Computed values

crystal & symmetry & system & method & remark & calculated band gap [eV] & experiment \\
\hline
monoclinic Mg$_{7}$Si$_{4}$O$_{16}$H$_{2}$ & C2 & - & AM05 & - & 4.44 & - \\
chalcopyrite InLiTe$_{2}$ & - & based on the r²SCAN-rVV10 crystal structure & r2SCAN0 & - & 3.20 & band gap = 1.46 eV (chalcopyrite) \\
olivine-type ZnTm$_{2}$S$_{4}$ & - & r²SCAN-relaxed geometry & B3LYP & 4f levels left out & 3.76 & band gap = 3.6 eV (olivine type) \\
rhombohedral CsGeCl$_{3}$ & R3m & based on the r²SCAN-rVV10 crystal structure & G0W0@r2SCAN & - & 3.38 & - \\
rhombohedral Tl$_{3}$AsSe$_{3}$ & R3m & based on the r²SCAN-rVV10 crystal structure & r2SCAN0 & - & 1.82 & band gap = 1.3 eV \\
chalcopyrite CdSiP$_{2}$ & - & - & revPBE & - & 1.51 & band gap = 2.15 eV (chalcopyrite) \\
orthorhombic SiSe2 & Ibam & on the r2SCAN+rVV10 structure & LC-ωPBE & - & 7.63 & SiSe2 (phase not stated): band gap = 2.4 eV \\
MgIn2S4 & Imma & - & HSE06+D3 & - & 2.22 & - \\
3R-ZrCl$_{2}$ & - & - & HSEsol & - & 1.41 & - \\
orthorhombic CdCs$_{2}$Ge$_{3}$S$_{8}$ & P2$_{1}$2$_{1}$2$_{1}$ & based on the r²SCAN-rVV10 crystal structure & G0W0@r2SCAN, plus r2SCAN's shift by spin-orbit coupling & - & 4.10 & band gap = 3.38 eV (orthorhombic) \\
trigonal Pd$_{3}$P$_{2}$S$_{8}$ & P-3m1 & based on the r²SCAN-rVV10 crystal structure & r2SCAN0 & - & 3.48 & optical gap = 2.0 eV (roughly, at 300 K, from a Tauc plot of transmittance, on an exfoliated single crystal) \\
monoclinic AuRbI$_{3}$ & C2/m & based on the r²SCAN-rVV10 crystal structure & QSGW & - & 1.57 & band gap = 1.11 eV (distorted double perovskite, monoclinic, powder absorption spectroscopy) \\